Computed values

formula; space group; case; measured; functional; result
monoclinic PdPtSe4; C2/m, no. 12; -; -; r2SCAN+D3(BJ)-ATM; density of states within about 0.2 eV of the Fermi level 0.300 states/eV per atom
hexagonal Al3Cu2PdZr3; P-62m, no. 189; -; -; r2SCAN; density of states within about 0.2 eV of the Fermi level 0.454 states/eV per atom
hexagonal Ni2TiGe; P6_3/mmc, no. 194; -; -; GAM; density of states within about 0.2 eV of the Fermi level 0.693 states/eV per atom
NiSi2; Fm-3m; -; -; LDA; "density of states within about 0.2 eV of the Fermi level 0.295 states/eV per atom; mean Fermi velocity 6.732 10⁵ m/s"
cubic RuSi2; Fm-3m, no. 225; -; -; SCAN; "density of states within about 0.2 eV of the Fermi level 0.708 states/eV per atom; mean Fermi velocity 5.856 10⁵ m/s"
orthorhombic NbSi2; Cmcm, no. 63; +2.4% biaxial strain in the (001) plane; -; rVV10; "density of states within about 0.2 eV of the Fermi level 0.456 states/eV per atom; energy relative to the unstrained cell 14.06 meV/atom; mean in-plane stress, positive in tension 5.788 GPa"
hexagonal SnPd2Zr; P6_3/mmc, no. 194; -; -; PBEsol; "density of states within about 0.2 eV of the Fermi level 0.623 states/eV per atom; shear modulus (Hill average) 54.26 GPa; Young's modulus (Hill average) 146.1 GPa; elastic constant C11 245.9 GPa; elastic constant C12 139.1 GPa; elastic constant C13 103.3 GPa"
cubic PdSi2; Fm-3m, no. 225; -; -; LDA; "density of states within about 0.2 eV of the Fermi level 0.302 states/eV per atom; mean Fermi velocity 7.731 10⁵ m/s"
A15 V3Sn; Pm-3n; -1.5% uniaxial strain along [110], other dimensions held; -; HSE06; "density of states within about 0.2 eV of the Fermi level 0.822 states/eV per atom; energy relative to the unstrained cell 2.518 meV/atom; uniaxial stress, positive in tension -3.611 GPa"
MnAu2; Immm; on the lattice of MnPt2; unstrained MnAu2 (tetragonal, I4/mmm): ordered moment 3.04 μB (for Mn, 290 K); r2SCAN; "density of states within about 0.2 eV of the Fermi level 0.326 states/eV per atom; mean Fermi velocity 8.151 10⁵ m/s; spin polarisation near the Fermi level -21.02 %; largest spin moment on one atom 4.085 μB"
orthorhombic TiTaC; Pmmn, no. 59; -; -; HSE06; density of states within about 0.2 eV of the Fermi level 0.448 states/eV per atom
ScTiMo4; F-43m; -; -; HSE06; "density of states within about 0.2 eV of the Fermi level 0.624 states/eV per atom; shear modulus (Hill average) 66.85 GPa; Young's modulus (Hill average) 179.9 GPa; elastic constant C11 265.9 GPa; elastic constant C12 158.8 GPa; elastic constant C44 77.52 GPa"
BaAg2GaSn; Imm2; -; -; r2SCAN-L; density of states within about 0.2 eV of the Fermi level 0.442 states/eV per atom
Mn3Si; Pm-3n; on the lattice of Mo3Si; Mn3Si (Fm-3m): ordered moment 1.72 μB (for Mn, the larger of two Mn sites' moments, at a low temperature, by neutron diffraction, on a single crystal); TM; "density of states within about 0.2 eV of the Fermi level 1.094 states/eV per atom; spin polarisation near the Fermi level -36.41 %; largest spin moment on one atom 3.277 μB"
HfGe; Cmcm; -; -; HSE06; density of states within about 0.2 eV of the Fermi level 0.294 states/eV per atom
orthorhombic TiZrC2; Pmmn, no. 59; -; -; PBEsol; "density of states within about 0.2 eV of the Fermi level 0.152 states/eV per atom; shear modulus (Hill average) 168.8 GPa; Young's modulus (Hill average) 412.4 GPa; Poisson's ratio (Hill average) 0.221; longitudinal speed of sound in a polycrystal 8.896 km/s; transverse speed of sound in a polycrystal 5.321 km/s"
hexagonal HfSi2; P6_222, no. 180; -; -; HSE06; density of states within about 0.2 eV of the Fermi level 0.287 states/eV per atom
orthorhombic NbTi; Imma, no. 74; -; -; LAK; "density of states within about 0.2 eV of the Fermi level 1.612 states/eV per atom; mean Fermi velocity 2.827 10⁵ m/s"
CsCl-type RuTi; -; -; -; optB86b-vdW+SOC; density of states within about 0.2 eV of the Fermi level 0.272 states/eV per atom
tetragonal Cu2BaP2; I4/mmm, no. 139; -; -; PBEsol; "density of states within about 0.2 eV of the Fermi level 0.479 states/eV per atom; shear modulus (Hill average) 40.96 GPa; Young's modulus (Hill average) 103.9 GPa; elastic constant C11 160.6 GPa; elastic constant C12 26.91 GPa; elastic constant C13 58.96 GPa"
tetragonal AlGa2ZnBa; I-4m2, no. 119; +1% uniaxial strain along [001]; -; LDA; "density of states within about 0.2 eV of the Fermi level 0.309 states/eV per atom; energy relative to the unstrained cell 0.454 meV/atom; uniaxial stress, positive in tension 0.710 GPa"
TiPt4Al3; I4/mmm; -; -; N12; "density of states within about 0.2 eV of the Fermi level 0.459 states/eV per atom; shear modulus (Hill average) 48.69 GPa; Young's modulus (Hill average) 134.9 GPa; elastic constant C11 289.8 GPa; elastic constant C12 155.1 GPa; elastic constant C13 131.7 GPa"
orthorhombic ZrTaN2; Pmc2_1, no. 26; -; -; OFR2; density of states within about 0.2 eV of the Fermi level 0.335 states/eV per atom
trigonal InAu2PdSb; P3m1, no. 156; -; -; HSE06; density of states within about 0.2 eV of the Fermi level 0.287 states/eV per atom
rhombohedral InCu2; R3m, no. 160; on the lattice of Ag2In; -; LDA (VWN); density of states within about 0.2 eV of the Fermi level 0.382 states/eV per atom
Pd2AuAl3; P4/mmm; on the lattice of Pd2NiAl3; -; WC; density of states within about 0.2 eV of the Fermi level 0.237 states/eV per atom
rhombohedral W2NbTaC3; R3m, no. 160; -; -; rev-vdW-DF2; density of states within about 0.2 eV of the Fermi level 0.441 states/eV per atom
delta-Ni3Nb; -; -1% uniaxial strain along [010]; -; PBEsol; "density of states within about 0.2 eV of the Fermi level 0.643 states/eV per atom; energy relative to the unstrained cell 1.176 meV/atom; uniaxial stress, positive in tension -3.276 GPa"
cubic CuNiTe; F-43m, no. 216; -3% biaxial strain in the (001) plane; -; HSE06; "density of states within about 0.2 eV of the Fermi level 0.379 states/eV per atom; mean Fermi velocity 7.703 10⁵ m/s; energy relative to the unstrained cell 6.706 meV/atom; mean in-plane stress, positive in tension -2.389 GPa"
hexagonal InZr4N2S; P-6m2, no. 187; -; -; r2SCAN; density of states within about 0.2 eV of the Fermi level 0.379 states/eV per atom
GaBNSb; P3m1; -; -; LDA; density of states within about 0.2 eV of the Fermi level 0.128 states/eV per atom
tetragonal NiTi2; I4/mmm, no. 139; -; -; HSE06; "density of states within about 0.2 eV of the Fermi level 0.511 states/eV per atom; mean Fermi velocity 5.039 10⁵ m/s"